Simulation summary

Experiment gives undoped MoO3 (Pnma) a band gap of 2.8 eV (powder, diffuse reflectance). Within DD-r²SCANH, a substitutional Se impurity at the Mo site in MoO₃-II (space group P2₁/m) (25% Se substitution) is found to have a calculated maximum bandgap in the neighbourhood of the Fermi energy of 4.458 eV and a calculated highest occupied to lowest unoccupied eigenvalue gap of 4.458 eV.

Within hybrid DFT (HSE06), neutral Se on the Te site (site 5 of 5) in a sheet of In₂Ga₄Te₅Se (supercell of 36 atoms) is found to have a calculated maximum bandgap in the neighbourhood of the Fermi energy of 2.178 eV and a calculated highest occupied to lowest unoccupied eigenvalue gap of 2.178 eV.

triclinic Bi₆As₂SbS₁₁ (space group P1) (close dopant pair) was studied in hybrid DFT (HSE06) (remark: doubtful: the cells may differ in a second way, such as a distortion that only some of them made, so their differences needn't come from the stated change), where its calculated maximum bandgap in the neighbourhood of the Fermi energy equals 0.909 eV and its calculated highest occupied to lowest unoccupied eigenvalue gap equals 0.909 eV.

Within hybrid DFT (HSE06), monoclinic AgCd₂InS₄ (space group Cm) is found to have a calculated maximum bandgap in the neighbourhood of the Fermi energy of 1.267 eV and a calculated highest occupied to lowest unoccupied eigenvalue gap of 1.267 eV.